Computed values

According to DFT-LDA, AgAuSb$_{2}$ (Cmmm) has a density of electronic states g(E) within roughly 0.2 eV on either side of the Fermi level of 0.387 states/eV per atom and an avg. Fermi velocity v$_{F}$ of 12.31 10⁵ m/s. At the MACE-MPA-0 (machine-learned potential) level, Li$_{2}$O$_{3}$Sb$_{2}$Te$_{3}$ (R3) shows a cell volume per atom of 22.3 Å³ per atom. At the DFT (PBEsol) level, K$_{2}$NbO$_{6}$Ta (Pm) (-2.25% (001) biaxial strain, out-of-plane dimension fixed) (remark: without LO-TO splitting) shows a highest phonon wavenumber at q = 0 (without LO–TO splitting) of 861 cm-1. According to r2SCAN meta-GGA, CoNiPt$_{2}$ (I$\bar{4}$m2) has a net magnetic moment μ of 0.89 μB/atom. According to SCAN, K2TeOF4 (Cmcm) has an effective mass of electrons of 1.59 m₀. According to DFT (PBE), CsCl-type HgMn (Pm$\bar{3}$m) has an a of 3.309 Å, a density ρ of 11.71 g/cm3, a mean distance to the closest neighbouring atom of 2.866 Å, a shortest Mn–neighbor distance in the first coordination shell of 2.866 Å and a maximum first-shell Mn–neighbour separation r$_{max}$ of 2.866 Å. In the lab, HgMn (Pm-3m) shows a = 3.318 Å (α, CsCl type). According to HSE06@PBE, Al$_{2}$GaN$_{3}$ (P3m1) ([0001] axis strained uniaxially by +1%) has a computed E$_{g}$^dir of 4.241 eV. In experiments on Al2GaN3 (alloy, P63mc), the band gap is 4.87 eV (film, optical transmittance and reflectance). According to r2SCAN meta-GGA, copper(II) sulphide (CuS) (P6$_{3}$mc) has a density of electronic states g(E) within roughly 0.2 eV on either side of the Fermi level of 0.793 states/eV per atom. At the r2SCAN meta-GGA level, vacancy-ordered double perovskite dipotassium hexabromoplatinate (Fm$\bar{3}$m) (2 GPa) shows a computed E$_{g}$^dir of 1.134 eV. At the PET-MAD-S 1.6 (machine-learned potential) level, AlAuO$_{12}$Sb$_{4}$ (P2/m) (ε$_{biax}$ = +0.8% in the (010) plane) shows a cell volume per atom of 12.2 Å³ per atom. At the DFT (PBEsol) level, N$_{3}$Nb$_{2}$Ti (C2/m) shows a cell volume per atom of 10.1 Å³ per atom. According to HSE06 hybrid DFT, Cu$_{3}$NbS$_{2}$Se$_{2}$ (Cmm2) (ε$_{biax}$ = +0.5% in the (001) plane) has a computed band gap of 2.37 eV. At the MACE-MPA-0 (machine-learned potential) level, BaTaO3 (Pm-3m) (-1% biaxial strain in the (111) plane) shows a cell volume per atom of 14.0 Å³ per atom. According to DFT-LDA, CN$_{2}$Nb$_{3}$ (Pmmn) (-3% (001) biaxial strain, out-of-plane dimension fixed) has a density of electronic states g(E) within roughly 0.4 eV on either side of the Fermi level of 0.431 states/eV per atom. At the DFT (PBE) level, Se$_{8}$TiZr$_{3}$ (Amm2) shows a cell volume per atom of 29.6 Å³ per atom. At the DFT (PBE) level, elemental iron (Fe) (I4/mmm) (ε$_{biax}$ = +2.4% in the (001) plane) shows a cell volume per atom of 11.1 Å³ per atom. When unstrained Fe (Im-3m) is measured, the volume is 11.73 Å³/atom (diffraction). At the PET-OMAD-S (machine-learned potential) level, Sn3PtS8 (R-3m) (-0.8% biaxial strain in the (0001) plane) (remark: without LO-TO splitting) shows a highest phonon wavenumber at q = 0 (without LO–TO splitting) of 322 cm-1. According to MACE-MPA-0 (machine-learned potential), Ge$_{2}$HfO$_{8}$Si (Pm) has a heat of formation of -2.44 eV/atom. At the HSEsol level, CaCoO$_{6}$Si$_{2}$ (C2/c) (nonmagnetic calculation) (remark: doubtful: it includes the strain energy of another functional's geometry) shows an energy difference ΔE relative to the calculation started from ferromagnetic (FM) order of 2432 meV per Co atom. According to DFT (PBE), a 2D sheet of InSbTe$_{3}$ (biaxial in-plane strain ε = +1.5%) (remark: doubtful) has an ionization potential (IP) of 4.98 eV. At the DFT-LDA level, PbSiF6 (R-3) (-0.5% biaxial strain in the (10-10) plane) shows a strain-induced change in total energy of 0.137 meV per atom and a mean in-plane stress (negative in compression) of -0.221 GPa. According to Stillinger-Weber (force field), gallium mononitride (GaN) has a cell volume per atom of 11.5 Å³ per atom. In experiments on it, the volume is 11.52 Å³/atom (diffraction). According to DFT (PBEsol), a 2D sheet of iron monosulfide (FeS) (+1.5% in-plane uniaxial strain perpendicular to the shortest lattice vector, other dimensions fixed) has a density of electronic states g(E) within roughly 0.2 eV on either side of the Fermi level of 0.494 states/eV per atom, a strain-induced change in total energy of 1.168 meV per atom and a 2D uniaxial stress σ (positive in tension) of 1.129 N/m. At the DFT-LDA level, C$_{3}$Cr$_{2}$SiZr$_{2}$ (P3m1) shows a heat of formation of -0.34 eV/atom.